Simulation summary

r2SCAN meta-GGA run on Li2In2SiS6 (Cc) finished: cell volume per atom = 22.4 Å^3/atom [observed: volume = 21.87 Å³/atom (296 K, diffraction)]
r2SCAN meta-GGA run on LiNiMnO4 (Imma) finished: cell volume per atom = 9.5 Å^3/atom
r2SCAN meta-GGA run on Ca2PdAg (P4/mmm) finished: cell volume per atom = 23.3 Å^3/atom
r2SCAN meta-GGA run on Fe3Ga3Si2 (P-1) finished: cell volume per atom = 12.8 Å^3/atom
r2SCAN meta-GGA run on LaGa2 (P6/mmm) finished: cell volume per atom = 23.9 Å^3/atom [observed: volume = 23.79 Å³/atom (diffraction)]
r2SCAN meta-GGA run on Ag2CuSbTe4 (I-42m) finished: cell volume per atom = 31.3 Å^3/atom
r2SCAN meta-GGA run on NiAuIn4 (P4/mmm) finished: cell volume per atom = 21.4 Å^3/atom
r2SCAN+rVV10 run on Li4SrP2 (R-3m) finished: cell volume per atom = 17.7 Å^3/atom
r2SCAN meta-GGA run on ScTi2N2 (C2/m) finished: cell volume per atom = 12.1 Å^3/atom
r2SCAN meta-GGA run on BaMg6Ag4 (P-6m2) finished: cell volume per atom = 22.8 Å^3/atom
r2SCAN+U run on Rb2ZrV2O8 (P-3) finished: cell volume per atom = 19.1 Å^3/atom
r2SCAN meta-GGA run on EuIn2 (P63/mmc) finished: cell volume per atom = 28.2 Å^3/atom [observed: volume = 28.11 Å³/atom (diffraction)]
r2SCAN meta-GGA run on Nb6AlSb (Pm-3) finished: cell volume per atom = 17.9 Å^3/atom
r2SCAN meta-GGA run on CuMg2InSe4 (Cm) finished: cell volume per atom = 25.5 Å^3/atom
r2SCAN+rVV10 run on Li2Pb2S3 (P-3m1) finished: cell volume per atom = 22.0 Å^3/atom
r2SCAN+rVV10 run on Dy2(CN2)NCl (Cmmm) finished: cell volume per atom = 15.3 Å^3/atom
r2SCAN meta-GGA run on ZnGeAsP (Cc) finished: cell volume per atom = 21.2 Å^3/atom
r2SCAN meta-GGA run on ScNi3Si2 (C2/m) finished: cell volume per atom = 13.0 Å^3/atom
r2SCAN meta-GGA run on Ti4BN2 (P-1) finished: cell volume per atom = 11.1 Å^3/atom
r2SCAN meta-GGA run on Y4Ag3Ga (R-3m) finished: cell volume per atom = 23.6 Å^3/atom
r2SCAN0 run on Hf7RuO16 (R-3m) finished: cell volume per atom = 10.6 Å^3/atom
r2SCAN meta-GGA run on V4MoMn (P4/mmm) finished: cell volume per atom = 13.4 Å^3/atom
r2SCAN meta-GGA run on MgV36Rh17C18 (P-6m2) finished: cell volume per atom = 11.4 Å^3/atom
r2SCAN meta-GGA run on Ag2HgGeSeS3 (Cm) finished: cell volume per atom = 23.9 Å^3/atom
r2SCAN meta-GGA run on fluorite-type strontium dichloride (Fm-3m) finished: cell volume per atom = 28.5 Å^3/atom [observed: volume = 28.30 Å³/atom (diffraction)]
r2SCAN meta-GGA run on NaAu4In2 (I4/mmm) finished: cell volume per atom = 20.4 Å^3/atom
r2SCAN+rVV10 run on Sn3Te (P4/mmm) finished: cell volume per atom = 29.5 Å^3/atom
r2SCAN+rVV10 run on wolframite-type indium orthotantalate finished: cell volume per atom = 12.0 Å^3/atom [observed: volume = 11.98 Å³/atom (diffraction)]
r2SCANh run on Ti15WS32 (R-3m), no spin finished: cell volume per atom = 19.5 Å^3/atom
r2SCAN meta-GGA run on ScTi3N (Pm-3m) finished: cell volume per atom = 15.4 Å^3/atom
r2SCAN+rVV10 run on defect chalcopyrite zinc indium selenide finished: cell volume per atom = 26.8 Å^3/atom [observed: volume = 26.60 Å³/atom (diffraction)]
r2SCAN meta-GGA run on Cu3In2GaSe6 (C2) finished: cell volume per atom = 23.6 Å^3/atom